First-principles data

[DFT-r2SCAN] triclinic Sr2Zn2P3 [P-1, no. 2], Pb atom occupying a P lattice site (4-fold site), 1 of 12 replaced: cell parameter a = 4.164 angstrom, b = 8.300 angstrom, cell parameter along the c axis = 9.792 angstrom, mean distance between the dopant and its 4 nearest neighbours = 2.687 angstrom, relative change in volume per atom = 3.096 %
[DFT-r2SCAN] 4H-silver [P63/mmc, no. 194]: cell parameter a = 2.902 angstrom, cell parameter along the c axis = 9.498 angstrom [experiment: a = 2.886, c = 10 Å (diffraction)]
[DFT-r2SCAN] Ti2Cu3Al [P63/mmc], Sn substituting for Al, 1 in 6: cell parameter a = 4.960 angstrom, cell parameter along the c axis = 7.934 angstrom, mean distance between the dopant and its 6 nearest neighbours = 2.559 angstrom, relative change in volume per atom = 1.312 %
[DFT-r2SCAN] monoclinic In2Ga3AlP6 [Pm, no. 6]: cell parameter a = 6.875 angstrom, b = 3.958 angstrom, cell parameter along the c axis = 9.720 angstrom
[DFT-r2SCAN] CdZn3S3Se [Pmm2]: cell parameter a = 3.930 angstrom, b = 3.931 angstrom, cell parameter along the c axis = 11.24 angstrom
[DFT-HSE06] trigonal TlMnAlF6 [P312, no. 149]: cell parameter a = 5.366 angstrom, cell parameter along the c axis = 6.039 angstrom
[DFT-r2SCAN] tetragonal CoInSn [P4/mbm, no. 127]: cell parameter a = 6.306 angstrom, cell parameter along the c axis = 5.567 angstrom, mass density = 8.775 g/cm³, mean nearest-neighbour distance = 2.676 angstrom, mean In–neighbor distance (4 nearest neighbors) = 2.679 angstrom
[DFT-r2SCAN] monoclinic ordered InAs0.2Sb0.8 [Cm, no. 8]: cell parameter a = 7.911 angstrom, b = 22.89 angstrom, cell parameter along the c axis = 4.583 angstrom
[DFT-r2SCAN] trigonal KPbIrH6 [P3m1, no. 156], Sn atom occupying an Ir lattice site, dopant: Sn, 25%: cell parameter a = 5.324 angstrom, cell parameter along the c axis = 5.192 angstrom, mean distance between the dopant and its 6 nearest neighbours = 1.888 angstrom, relative change in volume per atom = 7.103 %
[DFT-r2SCAN] hexagonal Mg3Ru2PtSn3 [P-62m, no. 189]: cell parameter a = 7.471 angstrom, cell parameter along the c axis = 3.299 angstrom, mass density = 8.604 g/cm³, mean nearest-neighbour distance = 2.728 angstrom, closest atom–atom distance = 2.630 angstrom
[DFT-r2SCAN] InGa2AlSb4 [I-42m], Si substituting for Al, 1 in 5: cell parameter a = 6.260 angstrom, cell parameter along the c axis = 12.51 angstrom, mean distance between the dopant and its 4 nearest neighbours = 2.624 angstrom, relative change in volume per atom = 0.545 %
[r2SCAN+rVV10] rhombohedral PbGe2Br6 [R-3m, no. 166]: cell parameter a = 4.101 angstrom, cell parameter along the c axis = 57.35 angstrom
[DFT-r2SCAN] hexagonal RuIr [P-6m2, no. 187]: cell parameter a = 2.718 angstrom, cell parameter along the c axis = 17.33 angstrom, mass density = 17.56 g/cm³, mean nearest-neighbour distance = 2.645 angstrom, closest atom–atom distance = 2.604 angstrom
[DFT-PBEsol] La2Zr2O7 [Fd-3m], Gd substituting for La, 1 in 8: cell parameter a = 10.71 angstrom, mean distance between the dopant and its 8 nearest neighbours = 2.485 angstrom, relative change in volume per atom = -0.780 %
[DFT-r2SCAN] Pd2Ge [P31m], Bi substituting for Pd (11-fold site), 1 in 18: cell parameter a = 6.745 angstrom, cell parameter along the c axis = 3.568 angstrom, mean distance between the dopant and its 11 nearest neighbours = 2.988 angstrom, relative change in volume per atom = 3.679 %
[DFT-r2SCAN] rhombohedral V2IrC [R3m, no. 160]: cell parameter a = 2.840 angstrom, cell parameter along the c axis = 19.56 angstrom, mass density = 11.16 g/cm³, mean nearest-neighbour distance = 2.160 angstrom, closest atom–atom distance = 1.994 angstrom